DFT results

| formula | space group | system | theory | remark | result | experimental value |
|---|---|---|---|---|---|---|
| sodium lithium telluride (NaLiTe2) | P6_3/mmc, hexagonal | - | DFT (PBEsol) | - | a 4.775 Å; c-axis lattice parameter 11.11 Å; ρ 4.318 g/cm^3; average nearest-neighbor distance ⟨d_NN⟩ 2.989 Å; minimum first-shell distance around Li 3.061 Å; longest Li–neighbour distance in the first coordination sphere 3.061 Å | - |
| Zn2SSe | P3m1 | +1% uniaxial strain along [0001], other dimensions held | DFT (PBEsol) | - | average nearest-neighbor distance ⟨d_NN⟩ 2.372 Å; minimum first-shell distance around S 2.328 Å; longest S–neighbour distance in the first coordination sphere 2.364 Å | - |
| intermetallic NbV | Cmmm, orthorhombic | biaxially strained by +1.2% in the (010) plane | DFT (PBE) | - | longest Nb–neighbour distance in the first coordination sphere 3.247 Å; out-of-plane strain ε_⊥ for the (010) orientation -1.438 % | - |
| cesium lithium chromate | F-43m, cubic | (111) biaxial strain, ε_∥ = +3%, ε_⊥ = 0 | HSEsol | - | theoretical band gap 4.07 eV | - |
| layered α-lithium aluminate | - | uniaxial strain ∥ [0001]: +1% | PET-OMat-S (machine-learned potential) | - | lowest optical-branch frequency at the BZ center (negative for an imaginary mode) 215.7 1/cm | - |
| hexagonal diamond tin | - | - | r2SCAN meta-GGA | doubtful | average DOS within approximately ±0.2 eV of the Fermi level 0.022 states/eV per atom | - |
| HfZr2SiO8 | C222 | - | DFT (PBEsol) | - | theoretical lowest direct band-gap energy E_dir 3.491 eV | - |
| Bi2CoAlO6 | P4/mmm | - | MACE-MPA-0 (machine-learned potential) | without LO-TO splitting | maximum zone-center phonon frequency (no LO-TO splitting) 609 1/cm | - |
| orthorhombic zinc silicon nitride | - | uniaxial strain ∥ [001]: -3% | DFT-LDA | - | atomic volume 9.9 Å^3/atom | - |
| lead hafnium zirconium oxide (Pb3HfZr2O9) | Cmmm, orthorhombic | - | DFT (PBE) | doubtful: it includes the strain energy of another functional's geometry | formation enthalpy -2.53 eV/atom | - |
| magnesium zinc oxide (MgZn5O6) | P31m, trigonal | biaxially strained by +1% in the (10-10) plane | rigid-ion Morse (force field) | - | atomic volume 11.8 Å^3/atom | - |
| intermetallic K2Au3 | Immm, orthorhombic | (001) biaxial strain, ε_∥ = +3.6%, ε_⊥ = 0 | r2SCAN meta-GGA | - | average DOS within approximately ±0.2 eV of the Fermi level 0.202 states/eV per atom; strain energy per atom 26.22 meV per atom; ⟨σ_∥⟩ (tension positive) 3.834 GPa | - |
| CuAsS2 | P-4m2, tetragonal | - | PET-OMat-S (machine-learned potential) | - | formation enthalpy -0.03 eV/atom | - |
| KLiTaNbO6 | R3 | - | MACE-MPA-0 (machine-learned potential) | - | atomic volume 13.2 Å^3/atom | - |
| SiSSe | - | nanosheet, lattice parameters set to GeSSe values | HSEsol | - | theoretical band gap 1.60 eV | - |
| W4S3Se5 | P3m1 | +2% biaxial strain in the (0001) plane | DFT-LDA | doubtful: the gap is so narrow that the bands may be inverted | electron effective mass m* 0.40 m_e | - |
| silver lithium niobium oxide (AgLiNb2O6) | R3, rhombohedral | - | DFT (PBE) | - | theoretical lowest direct band-gap energy E_dir 2.392 eV | - |
| Zr2N2O | I4/mmm, tetragonal | at 4.5 GPa | DFT-LDA | - | theoretical band gap 1.57 eV | - |
| full-Heusler SnFeRh2 | Fm-3m, cubic | - | DFT (PBEsol) | - | ρ 10.76 g/cm^3; average nearest-neighbor distance ⟨d_NN⟩ 2.672 Å; a 6.170 Å; ⟨d_NN⟩ (Rh site, 8-fold coordination) 2.672 Å | - |
| cobalt triarsenide | Im-3, cubic | lattice parameters set to CoP3 values | r2SCAN meta-GGA | - | theoretical band gap 0.37 eV | unstrained CoAs3 (skutterudite, Im-3): band gap = 0.18 eV (polycrystal, hot-pressed, thermal gap from resistivity) |
| Cs4BiTaF12 | P-3m1 | -3% uniaxial strain along [1-100], other dimensions held | SevenNet-0+D3(BJ) (machine-learned potential) | - | strain energy per atom 1.613 meV per atom; applied uniaxial stress (σ > 0 for tension) -0.813 GPa | - |
| Ge3Cl8 | P2_1/c, monoclinic | uniaxial strain ∥ [010]: +0.8% | HSE06@PBE | - | theoretical lowest direct band-gap energy E_dir 2.435 eV | - |
| wurtzite zinc selenide | P6_3mc, hexagonal | biaxially strained by +1.5% in the (0001) plane | DFT (PBE) | - | atomic volume 24.8 Å^3/atom | unstrained ZnSe (P63mc): volume = 22.39 Å³/atom (diffraction) |
| 2H-WTe2 | P63/mmc | - | r2SCAN+rVV10 | doubtful | hole conductivity effective mass (directional harmonic mean) 0.467 m_e | - |
| Ti8CN7 | Cmmm, orthorhombic | biaxially strained by +2% in the (001) plane | DFT (PBEsol) | - | average DOS within approximately ±0.4 eV of the Fermi level 0.407 states/eV per atom | - |
| SnGeSiS6 | Cc, monoclinic | biaxially strained by -2% in the (001) plane | LAK | doubtful | hole conductivity effective mass (directional harmonic mean) 1.164 m_e | - |
| sodium tantalum niobium oxide (Na3TaNb2O9) | Cm, monoclinic | - | DFT (PBEsol) | - | electron effective mass m* 0.50 m_e | - |
| bilayer Ruddlesden–Popper La327 | Cmcm, orthorhombic | - | PBE+U | - | formation enthalpy -2.84 eV/atom | - |
| Co2PAs | Pmc2_1, orthorhombic | biaxially strained by -3.6% in the (001) plane | DFT (PBEsol) | - | average DOS within approximately ±0.2 eV of the Fermi level 0.452 states/eV per atom; ⟨σ_∥⟩ (tension positive) -11.91 GPa | - |
| Tl3AsSe2S | Cm | -0.8% uniaxial strain along [001] | DFT-LDA | - | atomic volume 26.0 Å^3/atom | - |
| LiScF4 | R-3m | on the lattice of LiGaF4 | DFT (PBE) | doubtful | electron effective mass m* 7.09 m_e | - |
| tungsten molybdenum sulfide (WMoS4) | - | nanosheet, uniaxial strain of +1% in the sheet plane, transverse to the shortest primitive vector | DFT (PBEsol) | - | E_vac − E_CBM 4.06 eV | - |